Calculated properties

## tetragonal KAg2PS4 in #121, +3% (100) biaxial strain
GLLB-SC results
calculated energy gap: 2.58 eV
experiment: unstrained KAg2PS4 (I-42m): band gap 2.92 eV (powder, optical absorption edge)

## trigonal TaNbCN in #156
r²SCAN results
ΔH_f: -0.85 eV per atom

## cubic Sm3InN in #221
PBE results
length of lattice vector a: 5.008 Å
D_calc: 7.667 g/cc
mean nearest-neighbour (NN) spacing: 2.711 Å
shortest In–neighbor distance in the first coordination shell: 3.541 Å
first-shell In bond distance (max.): 3.541 Å
experiment: a = 4.908 Å (cubic)

## L11 CoPt
MACE-MPA-0 (machine-learned potential) results
cell volume per atom: 13.7 Å³/atom
experiment: CoPt (P4/mmm): volume 13.34 Å³/atom (diffraction)

## trigonal ordered In0.25Ga0.75S in #156, -1.5% uniaxial deformation along [1-100]
PBE+D3(BJ) results
mean lateral strain ε_lat: 0.377 %

## In2Al4As4BiP in P3m1, at 3 GPa
r²SCAN results
calculated energy gap: 0.00 eV

## ReSeTe, sheet
PBE results
mean nearest-neighbour (NN) spacing: 2.588 Å
separation of the outermost nuclei along the surface normal: 3.200 Å
length of lattice vector a: 3.574 Å
average Re-site bond length (6 nearest neighbors): 2.613 Å

## tetragonal CaSe2 in #139
r²SCAN results
calculated energy gap: 0.60 eV

## hexagonal TiMoS4 in #187, shear strain of +2.25% between the [11-20] and [1-100] directions
r2SCAN+D3(BJ) results
ΔE vs. the undeformed cell: 1.880 meV/atom
stress in shear: 1.486 GPa

## hexagonal PbC in #194
LDA results
D_calc: 11.31 g/cc
mean nearest-neighbour (NN) spacing: 2.529 Å
length of lattice vector a: 3.469 Å
lattice parameter c: 6.180 Å
d_min(Pb–any atom): 2.529 Å

## tetragonal KCuH3 in #140, +1.5% (001) biaxial strain
PBE results
strain along the (001) plane normal: -0.389 %

## half-Heusler TaFeSb, -3% uniaxial deformation along [110]
GW (G0W0@PBE) results
calculated energy gap: 0.46 eV
experiment: unstrained TaFeSb (F-43m): band gap 0.53 eV (room-temperature FTIR reflectance)

## BiSbSe3, 2D sheet, biaxial strain ε_∥ = +2.25%
PET-OMAD-S+D3(BJ) (machine-learned potential) results
lowest zone-centre optic mode frequency (negative when imaginary): 45.60 cm⁻¹

## rhombohedral ordered Ge0.25Si0.75 in #160
GFN1-xTB (tight binding) results
remark: doubtful: the gap is so narrow that the bands may be inverted
m_e*: 0.32 m0

## tetragonal ThIr2Si2 in #129, biaxially strained by +3% in the (001) plane, cell otherwise fixed
r²SCAN results
remark: without LO-TO splitting
ω_max(Γ): 400 cm⁻¹

## monoclinic Y4AsO4Cl in #10, -0.5% uniaxial deformation along [010]
r²SCAN results
cell volume per atom: 17.2 Å³/atom

## tetragonal TiCo2Ta in #123
MACE-MPA-0 (machine-learned potential) results
remark: not the ground state
cell volume per atom: 13.9 Å³/atom

## GaAlN2 in P3m1
PBE0@PBE results
calculated direct band gap: 4.380 eV

## orthorhombic NbW2Mo3 in #35, biaxially strained by +3% in the (010) plane, cell otherwise fixed
r2SCAN+rVV10 results
DOS near E_F (about ±0.2 eV): 0.485 states/eV per atom

## CaC2 in I4/mmm
HSE06@PBE results
calculated energy gap: 2.44 eV

## SnGeHf2O6, sheet
SCAN results
m_e*: 1.23 m0

## kawazulite (Bi2SeTe2)
rev-vdW-DF2 results
D_calc: 7.626 g/cc
mean nearest-neighbour (NN) spacing: 3.076 Å
length of lattice vector a: 4.329 Å
lattice parameter c: 30.27 Å
average Bi-site bond length (6 nearest neighbors): 3.088 Å
experiment: density 8.08 g/cm³ (kawazulite, calculated from X-ray cell), a = 4.28, c = 29.86 Å (tetradymite type, hexagonal axes)

## tetragonal YScN2 in #123
PBE results
length of lattice vector a: 3.348 Å
lattice parameter c: 4.720 Å
D_calc: 5.082 g/cc
mean nearest-neighbour (NN) spacing: 2.360 Å

## MgB2Si2 in Pnnm
r²SCAN results
ΔH_f: 0.14 eV per atom

## monoclinic ordered Mg0.25Zn0.75Se in #6
MACE-MPA-0 (machine-learned potential) results
remark: without LO-TO splitting
ω_max(Γ): 274 cm⁻¹

## orthorhombic TiVP2 in #44, +1.6% (010) biaxial strain
PBE results
first-shell P bond distance (max.): 2.508 Å
strain along the (010) plane normal: -1.475 %

## β-trisilicon tetranitride
SCAN results
calculated energy gap: 4.88 eV
experiment: Si3N4 (amorphous): band gap 5.0 eV (approximate value)

## cubic K2VAsO6 in #225, P = 9 GPa
PBE results
lowest zone-centre optic mode frequency (negative when imaginary): 70.01 cm⁻¹
n_e − n_o: 0.000

## diamond-cubic germanium
GFN1-xTB (tight binding) results
cell volume per atom: 24.4 Å³/atom
experiment: volume 22.63 Å³/atom (298 K, diffraction)

## trigonal Ti2Te3 in #163, -0.8% uniaxial deformation along [0001]
LDA results
DOS near E_F (about ±0.4 eV): 0.809 states/eV per atom

## trigonal WRe3Se2Te6 in #156
rev-vdW-DF2 results
D_calc: 9.476 g/cc
mean nearest-neighbour (NN) spacing: 2.655 Å
length of lattice vector a: 3.552 Å
lattice parameter c: 26.71 Å
average Re-site bond length (6 nearest neighbors): 2.645 Å

## rhombohedral ordered AgCl0.5I0.5 in #166
LDA results
length of lattice vector a: 4.063 Å
lattice parameter c: 18.84 Å
D_calc: 6.990 g/cc
mean nearest-neighbour (NN) spacing: 2.783 Å